Calculated properties

As measured, Li2GeO3 (Cmc21) has a volume of 10.66 Å³/atom (diffraction). With DFT-HSE06, we obtain for orthorhombic Li₂GeO₃ (#36) a mean atomic volume of 10.6 Å3/atom. Measurements on Sr2Co2O5 (Ima2) find a volume of 13.36 Å³/atom (diffraction). Calculations on brownmillerite Sr₂Co₂O₅ (#46) with HSEsol yield a mean atomic volume of 12.9 Å3/atom. In experiments on Pd2Ga (Pnma), the volume is 14.54 Å³/atom (diffraction). Calculations on orthorhombic Pd₂Ga (#62) with r2SCAN+rVV10 yield a mean atomic volume of 14.4 Å3/atom. Experiment gives Ni3S4 (Fd-3m) a volume of 15.10 Å³/atom (diffraction). With optB86b-vdW, we obtain for spinel Ni₃S₄ a mean atomic volume of 14.8 Å3/atom. Calculations on monoclinic CoP₂ (#14) with MS2 yield a mean atomic volume of 12.9 Å3/atom. Measurements on BiO(IO3) (Pca21) find a volume of 14.96 Å³/atom (296 K, diffraction). With revPBE+D3, we obtain for orthorhombic BiO(IO₃) (#29) a mean atomic volume of 15.0 Å3/atom. With vdW-DF3-opt2, we obtain for inyoite (CaB₃O₃(OH)₅·4H₂O) (remark: it relaxed far from the starting structure) a mean atomic volume of 8.1 Å3/atom. Experiment gives CuHg(SeO3)2 (P21/c) a volume of 14.51 Å³/atom (293 K, diffraction). Calculations on monoclinic CuHg(SeO₃)₂ (#14) with SCAN yield a mean atomic volume of 14.7 Å3/atom. Experimentally, NdAlO3 (R-3c) has a volume of 10.69 Å³/atom (diffraction). With revPBE, we obtain for NdAlO₃ perovskite (#167) a mean atomic volume of 11.1 Å3/atom. With optB88-vdW, we obtain for CaFe₄Sb₁₂ skutterudite a mean atomic volume of 23.0 Å3/atom. In experiments on Cs2CuNbSe4 (Fddd), the volume is 33.39 Å³/atom (293 K, diffraction). Calculations on orthorhombic Cs₂CuNbSe₄ (#70) with vdW-DF-cx yield a mean atomic volume of 32.5 Å3/atom. In experiments on ScIr (Pm-3m), the volume is 16.48 Å³/atom (diffraction). With B3LYP, we obtain for B2 ScIr (Pm-3m) a mean atomic volume of 17.0 Å3/atom.